DFT results

Task: estimate the r2SCAN meta-GGA result for SrGeS2 (#4).
Answer: calculated energy gap 2.0 eV

Task: estimate the r2SCAN+rVV10 result for C40 TaSi2 (#180).
Answer: solar absorptance of a flat surface 50 %, plasmonic quality factor −ε1/ε2 at 633 nm 0.00, R at 633 nm 46 %, visible light transmittance of a film 10 nm thick 19 %, reflectance contrast between polarisations at 633 nm 3 points and plasma frequency anisotropy ωp,mid/ωp,max along the principal axes 0.79

Q: What does r2SCAN+rVV10 give for Rb2KTlCl4 (R-3m)?
A: The minimum optical phonon frequency at q = 0 is 46 cm-1, the max. Gamma-point phonon frequency (incl. LO/TO splitting) is 189 cm-1 and the average polar-mode frequency ⟨ω⟩ is 69 cm-1.

Task: estimate the r2SCAN meta-GGA result for Th2Re2Si2C (#12).
Answer: bandwidth of hyperbolic dispersion 0.00 eV, CIE 1976 a,b chroma 1, lightness L* 75, a* (CIE 1976 L*a*b*) -1, CIE b* 0.00 and plasma energy (minimum over polarisation directions) 1.51 eV

Task: estimate the HSE06 hybrid DFT result for BaPb2Br2F4 (#139).
Answer: calculated minimum direct band gap 4.13 eV

Q: What does Boltzmann equation in PET-OMAD (on a structure that the potential relaxed and DFT didn't) give for chalcopyrite CuGaTe2 (temperature: 300)?
A: The cutoff MFP giving half of the total lattice thermal conductivity at room temperature by the BTE with a machine-learned force field is 182.7 nm.

Q: What does r2SCAN meta-GGA give for MgGaSi (#129)?
A: The net spin moment is 0.0 Bohr magnetons per atom.

Q: What does r2SCAN meta-GGA give for Mg3Ge (#225)?
A: The volume per atom is 21 Å3/atom.

Task: estimate the r2SCAN meta-GGA result for HgUO4 (Cmmm).
Answer: crystal density 8.96 g cm⁻³, formation energy ΔEcp relative to the most competing phases -3 meV atom⁻¹ and cohesive energy (E_coh) 5.18 eV/atom

Q: What does r2SCAN meta-GGA give for CuNiS4 (#14)?
A: The net spin moment is 0.0 Bohr magnetons per atom.

Q: What does r2SCAN meta-GGA give for LiHg2Sn (P4/mmm)?
A: The formation energy is -0.1 eV/atom.

Q: What does r2SCAN meta-GGA give for NaGeAsS (#156)?
A: The crystal density is 3.56 g cm⁻³ and the cohesive energy (E_coh) is 3.24 eV/atom.

Q: What does r2SCAN+rVV10 give for Ba2AgO (#67)?
A: The formation energy is -1.4 eV/atom.

Q: What does PBEsol, Reuss's bound at 300 K give for La4Rh3 (I-43d)?
A: The Reuss-averaged bulk modulus at room temperature (PBEsol) is 64.4 GPa.

Q: What does r2SCAN meta-GGA give for InNbWO6 (Imma) (remark: without LO-TO splitting)?
A: The highest optical phonon frequency at Γ is 958 cm-1.

Q: What does optB88-vdW, at 0 K, by one route give for Ge5Te4I2 (#8)?
A: The Psp is 42.8 μC/cm².

Task: estimate the r2SCAN+rVV10 result for LiGeBr3 (#161).
Answer: crystal density 3.84 g cm⁻³, formation energy ΔEcp relative to the most competing phases 17 meV atom⁻¹ and cohesive energy (E_coh) 3.04 eV/atom

Q: What does r2SCAN, of the electrons alone, at long wavelengths give for anti-Ruddlesden–Popper Ca4Bi2O?
A: The optical refractive index is 2.948 and the Δn is 0.126.

Q: What does HSE06 hybrid DFT give for CoSb3 (#204)?
A: The calculated energy gap is 0.8 eV.
Measurements on CoSb3 (Im-3) find a band gap of 0.04 eV (skutterudite, single crystal, Shubnikov-de Haas).

Task: estimate the DFT (PBEsol) result for LiPd3H4 (#221).
Answer: volume per atom 8 Å3/atom

Task: estimate the a symmetry test for piezoelectricity result for NaLiS (#194).
Answer: maximum energy harvesting figure of merit e31,f²/ε 0.0 GPa, dh 0.0 pC/N, maximum shear piezoelectric coefficient 0.0 pC/N and max. thickness-shear k² 0.0 %

Task: estimate the r2SCAN meta-GGA result for pyrite-type CuSe2.
Answer: volume per atom 19 Å3/atom
In the lab, CuSe2 (Pnnm) shows a volume of 20.40 Å³/atom (diffraction).

Task: estimate the r2SCAN+rVV10 result for CsInO2 (#166).
Answer: net spin moment 0.0 Bohr magnetons per atom

Q: What does r2SCAN meta-GGA give for KBa3Ge4 (#10)?
A: The formation energy is -0.6 eV/atom.

Task: estimate the HSE06+D3 result for HfZrSe6 (#6).
Answer: net spin moment 0.0 Bohr magnetons per atom

Task: estimate the HSE06 hybrid DFT result for Li2SnTeO6 (R3).
Answer: calculated energy gap 3.8 eV
In the lab, Li2SnTeO6 (Pnn2) shows a band gap of 4.0 eV.

Q: What does r2SCAN meta-GGA give for Ba3O2Te (#139)?
A: The calculated energy gap is 2.4 eV.

Q: What does r2SCAN meta-GGA give for Th2GeAs (#123)?
A: The r2SCAN electron-phonon resistivity at room temperature in the lowest-resistivity direction is 20.25 μΩ cm, the resistivity anisotropy ρ_max/ρ_min (r2SCAN) is 1.1, the phonon-limited resistivity at 77 K from the Ziman formula (r2SCAN) is 3.74 μΩ cm, the r2SCAN phonon-limited TCR at room temperature is 0.354 % per K, the Drude relaxation time at room temperature (r2SCAN) is 15.1 fs and the Drude plasma frequency calculated with r2SCAN is 3.87 eV.

Task: estimate the r2SCAN meta-GGA result for YAuSi (#187).
Answer: formation energy -0.9 eV/atom

Task: estimate the r2SCAN+rVV10 result for SrHfS3 (#62) (remark: without LO-TO splitting).
Answer: highest optical phonon frequency at Γ 368 cm-1

Q: What does anisotropic Eliashberg theory in PBEsol give for ScMo2B6 (#166)?
A: The superconducting transition temperature from anisotropic Eliashberg theory is 9.2 K.

Task: estimate the r2SCAN meta-GGA result for Hf2Pd (#139).
Answer: volume per atom 19 Å3/atom
Measurements on it find a volume of 19.48 Å³/atom (diffraction).